Computed values

With DFT-HSE06, we obtain for monoclinic Ca2InSbO6 (space group No. 12) (+0.8% biaxial strain in the (100) plane) a calculated electronic band gap of 3.8 eV. In experiments on unstrained Ca2InSbO6 (P21/c), the band gap is 4.5 eV (powder, diffuse reflectance). Calculations on orthorhombic MgPd5 (space group No. 65) (+2.4% biaxial strain in the (001) plane, other dimensions held) with DFT-PBEsol yield a calculated electronic band gap of 0.0 eV. Calculations on trigonal MgZnO2 (space group No. 164) with DFT-HSE06 yield a calculated electronic band gap of 3.7 eV. Experimentally, Mg0.5Zn0.5O (alloy) has a band gap of 4.5 eV (film, metastable solid solution). With DFT-HSE06, we obtain for Sn2PtWS3Se5 (space group Pm) a calculated electronic band gap of 0.0 eV. Calculations on tetragonal CaMgTe2 (space group No. 115) with evGW0@r²SCAN yield a calculated electronic band gap of 4.0 eV. Calculations on YNbO4 (space group F-43m) with PBEsol+D3(BJ)-ATM yield a calculated electronic band gap of 4.8 eV. As measured, YNbO4 (C2/c) has a band gap of 4.4 eV (transmittance). Calculations on CdTe with DFT-HSE06 yield a calculated electronic band gap of 1.5 eV. Measurements on it find a band gap of 1.5 eV (sphalerite, at Γ). With DFT-HSE06, we obtain for orthorhombic Y2S2Se (space group No. 71) a calculated electronic band gap of 2.8 eV. Calculations on AgAlGeO4 (space group I-4) with TPSS yield a calculated electronic band gap of 1.7 eV. With BEEF-vdW, we obtain for tetragonal FeCo2Ga4 (space group No. 139) a calculated electronic band gap of 0.0 eV. With optPBE-vdW, we obtain for trigonal ZnAg (space group No. 164) a calculated electronic band gap of 0.0 eV. In experiments on ZnAg (phase not stated), the band gap is 0 eV (metallic, no gap). With DFT-HSE06, we obtain for Pt2Ga2Al (space group P-3m1) (on the lattice of Ni2Ga2Al) a calculated electronic band gap of 0.0 eV. With r²SCAN+SOC, we obtain for GaBNP (space group Pmc21) a calculated electronic band gap of 0.8 eV. Calculations on cubic Cu2As (space group No. 225) with DFT-r2SCAN yield a calculated electronic band gap of 0.0 eV. Calculations on B2 RuAl (space group Pm-3m) (+1.5% shear strain between [001] and [110]) with HSEsol yield a calculated electronic band gap of 0.0 eV. In experiments on unstrained RuAl (Pm-3m), the band gap is 0 eV (metallic, no gap). With RS-DDH, we obtain for rhombohedral K2Rb2SeTe (space group No. 160) a calculated electronic band gap of 3.7 eV. With HISS, we obtain for hexagonal SrAuSi (space group No. 194) a calculated electronic band gap of 0.0 eV. Calculations on trigonal PbGe4C (space group No. 156) with HSEsol yield a calculated electronic band gap of 0.0 eV. Calculations on Cd3Hg2Se5 (space group I-4m2) with DFT-HSE06 yield a calculated electronic band gap of 0.7 eV. With WC, we obtain for orthorhombic MgSb2 (space group No. 33) a calculated electronic band gap of 1.0 eV. With DFT-HSE06, we obtain for tetragonal Pd3Au (space group No. 139) (at 4 GPa) a calculated electronic band gap of 0.0 eV. With HSE03, we obtain for cubic PdTl2F6 (space group No. 225) (-2.25% uniaxial strain along [110]) a calculated electronic band gap of 2.7 eV. With OFR2, we obtain for MgAu2AgAl2 (space group P-3m1) a calculated electronic band gap of 0.0 eV. Calculations on rhombohedral V2S3 (space group No. 167) (at 2 GPa) with GAM yield a calculated electronic band gap of 0.0 eV.